First-principles data

## SnZrHf2Se8, 2D slab
PBEsol results
ΔE_f: -1.03 eV atom⁻¹

## 1T-SnS2, 2D slab, 1L
HSE06@PBE results
electron affinity χ: 4.94 eV
measured: SnS2 (P-3m1): electron affinity = 4.2 eV

## monoclinic SnZn2SiN4 (Pc, No. 7)
PBE+D3 results
calculated bandgap: 1.72 eV

## chalcopyrite InCuTe2, neutral V_Cu, 32-atom supercell
LDA results
average displacement of first-nearest-neighbor atoms away from the defect site: -0.143 Å
largest displacement magnitude among host-lattice atoms: 0.143 Å

## LuGaO3 (R32)
HSE06 results
calculated bandgap: 4.80 eV

## D03 GaFe3
PBEsol results
atomic volume: 11.4 Å^3/atom
measured: GaFe3 (Pm-3m): volume = 12.67 Å³/atom (diffraction)

## rhombohedral Sn2SeTe (R-3m, No. 166), (11-20)-oriented surface, film thickness 8.6 Å
PBEsol results
electron affinity χ: 4.02 eV

## rhombohedral B4N3P (R-3m, No. 166), 2D slab, 2-layer stack
r2SCAN+D3(BJ) results
cleavage energy: 0.30 J m⁻²

## tetragonal AlGa2P3 (I-4m2, No. 119), (100)-oriented surface, film thickness 5.8 Å
r2SCAN results
remark: doubtful: it includes the strain energy of another functional's geometry
surface energy σ: 1.01 J m⁻²

## triclinic BiSbTe3 (P1, No. 1), neutral V_Bi (site 1 of 3), 30-atom cell, chemical potentials of the pure elements
PBE+D3(BJ) results
remark: doubtful
formation energy E_f: 1.87 eV

## tetragonal Si3CGe2 (I-4m2, No. 119), (100)-oriented surface, film thickness 3.6 Å
PBEsol results
surface energy σ: 0.90 J m⁻²

## monoclinic ReVSi4 (C2/m, No. 12), (100)-oriented surface, film thickness 11.6 Å
PBEsol results
remark: doubtful: it includes the strain energy of another functional's geometry
surface energy σ: 2.66 J m⁻²

## hexagonal GaMn3 (P63/mmc, No. 194), (0001)-oriented surface, film thickness 6.3 Å
PBE results
remark: not the ground state; doubtful
calculated bandgap: 0.00 eV
measured: bulk GaMn3 (tetragonal DO22, I4/mmm): band gap = 0 eV (a metal, no gap)

## tetragonal SrBaK5Sb3 (I-4m2, No. 119)
LDA results
remark: doubtful: it includes the strain energy of another functional's geometry
ΔE_f: -0.63 eV atom⁻¹

## orthorhombic Al6CuPt2NiCo2 (Pmm2, No. 25)
PBEsol results
atomic volume: 12.7 Å^3/atom

## α-quartz GeO2 (P3121, No. 152), (0001)-oriented surface, film thickness 17.1 Å
PBEsol+SOC results
electron affinity χ: 4.97 eV